According to BEEF-vdW, Co₂Cu₂Ni₃ (Cm, no. 8) (remark: doubtful: it includes the strain energy of another functional's geometry) has a formation energy from the elements of 0.10 eV/atom.
At the MACE-MPA-0 (machine-learned potential) level, PtFe₁₅ (Pm-3m, no. 221) (+1% uniaxial strain parallel to [001]) shows a V/N of 12.2 Å^3/atom.
As measured, Sr2SnO4 (Cmce) has an optical gap of 4.6 eV (roughly, at an unstated temperature, by optical absorption). According to PBEsol, Sr₂SnO₄ (Fddd, no. 70) has a calculated lowest direct bandgap of 2.498 eV.
In experiments on GeSe2 (amorphous), the optical gap is 2.25 eV. According to PBEsol+D3(BJ), GeSe₂ (I-42d, no. 122) has a calculated band gap of 1.70 eV.
At the PBEsol level, Bi₃SbS₃ (P2₁/m, no. 11) ((100) in-plane biaxial strain of +2%) shows a reciprocal of the direction-averaged inverse hole effective mass of 0.141 m_0, an E_strained − E_unstrained of 4.967 meV/atom and a mean in-plane normal stress in the tension-positive convention of 1.346 GPa.
According to HSE06, Ta₃Ag (Pm-3n, no. 223) has a formation energy from the elements of 0.29 eV/atom.
According to optB86b-vdW, Pt₂CoPdNi₄Si₄ (Amm2, no. 38) (+1% equibiaxial strain in (001), other strain components zero) has a DOS within ~0.4 eV of EF of 0.383 states/eV per atom.
According to r²SCAN, Mg₃SnSe₂Te₂ (R3m, no. 160) has a lattice constant a of 4.122 Å, a c of 40.82 Å, a volumetric mass density of 5.015 g/cm^3, an average distance from each atom to its closest neighbor of 2.869 Å, a shortest bond length from Te to its first coordination sphere of 2.916 Å and a longest Te bond length in the first coordination shell of 3.117 Å.
According to r²SCAN, Au₃TaS₃Te (R3m, no. 160) has an electron effective mass of 0.25 m_0.
When unstrained InGaS3 (P61) is measured, the band gap is 2.73 eV (imaging spectroscopic ellipsometry). At the r²SCAN level, InGaS₃ (P6₁, no. 169) (-1.5% uniaxial strain parallel to [0001]) shows a calculated band gap of 2.66 eV.
At the HSE06 level, CsVBr₆ (F-43m, no. 216) (in the CsVCl₆ lattice) shows a calculated lowest direct bandgap of 1.205 eV.
According to SevenNet-l3i5 (machine-learned potential), WCu₁₂ (Im-3, no. 204) has a lowest zone-center optical phonon frequency (negative if imaginary) of 34.59 1/cm.